compound, symmetry, case, theory, remark, result, experiment
Co₄C₂AsCl, P-6m2, at p = 4 GPa, r²SCAN, -, a-axis lattice constant 2.992 Å; cell length c 10.90 Å; ρ_calc 7.276 g/cm3; mean distance to the closest neighbouring atom 2.079 Å; distance from carbon to the closest atom in its first coordination shell 1.902 Å; maximum first-shell bond length around carbon 2.004 Å, -
AlIn₃P₄, P-43m, -, LDA, -, lowest zone-centre optic mode frequency (negative when imaginary) 64.15 cm-1, -
CoPtGeSi, P2₁, -, r²SCAN, doubtful: it includes the strain energy of another functional's geometry, heat of formation -0.2 eV atom⁻¹, -
Sc₂LuAlO₆, P-6m2, -, r²SCAN, -, theoretical direct band gap 4.171 eV, -
Pt₈Ge₃Si₅, Pm, -, SevenNet-l3i5 (machine-learned potential), without LO-TO splitting, highest-frequency Γ mode without LO–TO splitting 364 cm-1, -
AuCuSnBi, Pmm2, -, WC, -, theoretical bandgap energy 0.0 eV, -
Sn₂Ge₃Si₇, Cm, -, PET-MAD-S 1.6 (machine-learned potential), -, Voigt–Reuss–Hill shear modulus 42.94 GPa; E_Hill 107.3 GPa; polycrystalline Poisson's ratio ν (Hill average) 0.249; empirical Vickers hardness estimate 6.484 GPa; polycrystalline P-wave velocity 5.710 km/s; polycrystalline transverse sound velocity 3.302 km/s, -
CoBC, P-6m2, -, SCAN, -, magnetic moment per atom 0.6 Bohr magnetons per atom, -
Fe₂PdNi, P3m1, at p = 10 GPa, PBEsol, doubtful: a reported test of magnetic order or of stability may not show what is said of it, largest single-site spin moment (m_max) 2.618 μ_B, -
ZrSSe, -, free-standing 2D crystal, HSEsol, -, theoretical direct band gap 1.211 eV, -
Sc₄AlN₅, R-3m, (0001) in-plane biaxial strain of +3%, PBE, -, atomic volume 11 A^3/atom, -
L12 Pd3Au, Pm-3m, "+2% biaxial strain in the (110) plane, other dimensions held", PBEsol, -, DOS within ~0.2 eV of E_F 1.306 states/eV per atom; energy relative to the unstrained structure 15.63 meV atom⁻¹; mean in-plane stress σ_∥ (positive = tensile) 7.651 GPa, -
VW₂CN₂, Cm, (010) in-plane biaxial strain of -1.5%, PBE, -, DOS within ~0.2 eV of E_F 0.325 states/eV per atom; energy relative to the unstrained structure 12.09 meV atom⁻¹; mean in-plane stress σ_∥ (positive = tensile) -13.61 GPa, -
InS, C2/m, (001) in-plane biaxial strain of -1%, PBE+D3(BJ), -, electron effective mass 0.29 m_0, "unstrained InS (orthorhombic, Pnnm): electron mass = 0.4 m_e"
HfSnO4, Cmmm, -, LDA, -, atomic volume 12 A^3/atom, -
SnGe₂N₄, Imma, (001) in-plane biaxial strain of +1.5%, PBE, -, atomic volume 12 A^3/atom, -
WTe₂, -, "free-standing 2D crystal, +0.5% in-plane biaxial strain", PBEsol, without LO-TO splitting, highest-frequency Γ mode without LO–TO splitting 248 cm-1, -
InAlN₂, R3m, at p = 6 GPa, PBE0@PBE, -, theoretical direct band gap 2.653 eV, "Al0.5In0.5N (alloy, wurtzite, P63mc): optical gap = 2.56 eV (film, sputtered on sapphire, degenerate n-type 10^20-10^21 cm-3, Burstein-Moss shifted)"
TiNbWC₃, P3m1, -, MACE-MPA-0 (machine-learned potential), -, elastic stiffness constant C44 205.9 GPa; polycrystalline Poisson's ratio ν (Hill average) 0.278; polycrystalline P-wave velocity 7.644 km/s; polycrystalline transverse sound velocity 4.242 km/s; Debye characteristic temperature from elastic data 640.0 K, -
YSc₂In₂N₅, R-3m, -, PBEsol, without LO-TO splitting, highest-frequency Γ mode without LO–TO splitting 600 cm-1, -
Nb, Im-3m, -, AM05, -, atomic volume 18 A^3/atom, volume = 18.56 Å³/atom (diffraction)
Sr₂OsGaO₆, Fm-3m, -, HSEsol, not the ground state, magnetic moment per atom 0.3 Bohr magnetons per atom, -
monoclinic CoSb2, P21/c, -, PBE, -, ρ_calc 8.204 g/cm3; mean distance to the closest neighbouring atom 2.538 Å; a-axis lattice constant 6.531 Å; cell length b 6.411 Å; cell length c 6.568 Å; lattice parameter β (conventional cell) 117.1 degrees, "density = 8.34 g/cm³ (300 K), a = 6.508, b = 6.388, c = 6.543 Å (powder, on the paper's own axes)"
Nb₂CN, P4/nmm, -, r²SCAN, -, DOS within ~0.2 eV of E_F 0.414 states/eV per atom, -